CoNi3Ge4 (cobalt nickel germanide) (Pm, no. 6) (uniaxial ε_[001] = -3%, ε⊥ = 0) was studied in DFT (PBE), where its theoretical energy band gap equals 0.00 eV.
Within HSE06@PBE, CsY2CAs (P4mm, no. 99) (ε_biax = +1% in the (001) plane) is found to have a theoretical energy band gap of 1.15 eV.
Sn4Se5S3 (Cm, no. 8) (uniaxially strained by +0.5% along [100]) was studied in HSE06@PBE, where its theoretical energy band gap equals 1.02 eV.
Within HSE06@PBE, HfZrSnSe6 (hafnium zirconium tin selenide) (P3m1, no. 156) is found to have a theoretical energy band gap of 0.97 eV.
SnGeO4 (Cmmm, no. 65) ([010], [001] shear strain component = +0.75%) was studied in WC, where its theoretical energy band gap equals 0.55 eV.
Within DFT (PBEsol), Hf3ZrO8 (hafnium zirconium oxide) (I-42m, no. 121) (using the Hf3TiO8 cell parameters) is found to have a theoretical energy band gap of 4.42 eV.
Within r2SCAN+rVV10, VSnTe4 (P2/m) is found to have a theoretical energy band gap of 0.00 eV.
Within GW (G0W0 from PBE), h-BN (P63/mmc) (-2% biaxial strain in the (0001) plane) is found to have a theoretical energy band gap of 5.33 eV. As measured, unstrained BN (hexagonal, P63/mmc) has a band gap of 6.4 eV (approximate).
Within SCAN, WMo7 (P2/m) is found to have a theoretical energy band gap of 0.00 eV.
antifluorite dimagnesium germanide (Fm-3m, no. 225) was studied in DFT-LDA, where its theoretical energy band gap equals 0.27 eV. Measurements on Mg2Ge (Fm-3m) find a band gap of 0.74 eV (extrapolated to 0 K).
LaGa3B4O12 (R32, no. 155) (using the LaSc3B4O12 cell parameters) was studied in HSE06 hybrid DFT, where its theoretical energy band gap equals 4.93 eV.
Within GW (G0W0 from PBE), fluorite-type strontium difluoride is found to have a theoretical energy band gap of 9.97 eV.
Within HSEsol, an ultrathin sheet of titanium trisulphide is found to have a theoretical energy band gap of 1.08 eV.
Within PBE0@PBE, Cd3SeTe2 (P3m1, no. 156) (uniaxial ε_[1-100] = +1%, ε⊥ = 0) is found to have a theoretical energy band gap of 1.57 eV.
Within DFT (PBE), Hf3Nb3Al2C4 (hafnium niobium aluminum carbide) (P-3m1, no. 164) (uniaxially strained by -1.5% along [0001]) is found to have a theoretical energy band gap of 0.00 eV.
zirconium digermanide (Cmcm, no. 63) (uniaxially strained by +2.4% along [100]) was studied in DFT (PBE), where its theoretical energy band gap equals 0.00 eV. Experiment gives unstrained ZrGe2 (oC12 (ZrSi2), Cmcm) a band gap of 0 eV (a metal, no gap).